RPBE gives the (010) surface plane of ordered In0.5Al0.5P0.5As0.5 (Cc, #9) (4.1 Å film) an EA of 3.36 eV.

PET-OMAD-S (machine-learned potential) gives Sc2S2Se (I-4m2) an average volume per atom of 23.5 A^3/atom.

When Ba2YNbO6 (Fm-3m) is measured, a = 8.432 Å (diffraction) and the density is 6.11 g/cm³. GGA-PBE gives cubic double perovskite Ba2YNbO6 a length of lattice vector a of 8.515 Å, a theoretical density of 5.943 g/cm^3, a mean distance to the closest neighbouring atom of 2.234 Å and a shortest interatomic distance d_min of 2.009 Å.

GGA-PBEsol gives a neutral Y interstitial in LaYNb2O8 (C2) (24-atom cell) a largest displacement magnitude among host-lattice atoms of 0.383 Å.

r²SCAN predicts that a V(Cs)× center in Cs1 O4 Se1 (I4_1/amd, #141) (24-atom cell) has a density of states within about 0.4 eV of the Fermi energy of 0.963 states/eV per atom.

PET-OMat-S (machine-learned potential) gives Ge4 Ni7 Pd1 Si4 (Pm, #6) a bulk modulus B0 of 144 GPa.

PET-OMat-S (machine-learned potential) gives LaSc7 (P-6m2) a polycrystalline shear modulus in the Voigt-Reuss-Hill approximation of 22.58 GPa, a polycrystalline Young's modulus (Hill) of 58.31 GPa, a highest Γ-point phonon frequency of the simulation cell of 193.6 1/cm, a Hill-averaged Poisson ratio of 0.291, an aggregate compressional wave velocity VP of 4.609 km s⁻¹ and a polycrystalline transverse sound velocity of 2.502 km s⁻¹.

GGA-PBE gives a V(Ge)× center in Al2 C1 Ca1 Ge1 (P3m1, #156) (30-atom cell) a mean radial displacement of the defect's first coordination shell (positive outward) of -0.112 Å and a largest displacement magnitude among host-lattice atoms of 0.373 Å.

GGA-PBE predicts that GaGe8Si3 (P1) (far pair) (remark: doubtful) has a pair binding energy (negative = bound) of -0.058 eV.

r²SCAN predicts that SrAuSi3 (I4mm) has a density of states within about 0.4 eV of the Fermi energy of 0.244 states/eV per atom.

r²SCAN predicts that the (110) surface plane of Si2 Sn1 (I4_1/amd, #141) (5.2 Å film) has a density of states within about 0.2 eV of the Fermi energy of 0.531 states/eV per atom.

GGA-PBEsol gives a neutral Ni-on-Ti antisite in NiTi2 (Fm-3m) (24-atom cell, Ni-rich) an energy of formation of -0.36 eV.

WC gives the (0001) surface plane of hcp Zr (15.4 Å film) a density of states within about 0.2 eV of the Fermi energy of 1.282 states/eV per atom.

AM05 predicts that a V(Al)× center (site 1 of 6) in Al12 Nb1 Ta2 Ti1 (Pmmm, #47) (32-atom cell, from the pure elements) (remark: doubtful: it includes the strain energy of another functional's geometry) has an energy of formation of 2.58 eV.

LDA gives Al1 As1 B2 Ga3 Sb5 (Cm, #8) an average volume per atom of 23.2 A^3/atom.

GGA-PBE gives the (100) surface plane of Ni2 Si2 Y1 (I4/mmm, #139) (3.9 Å film) a density of states within about 0.2 eV of the Fermi energy of 0.780 states/eV per atom.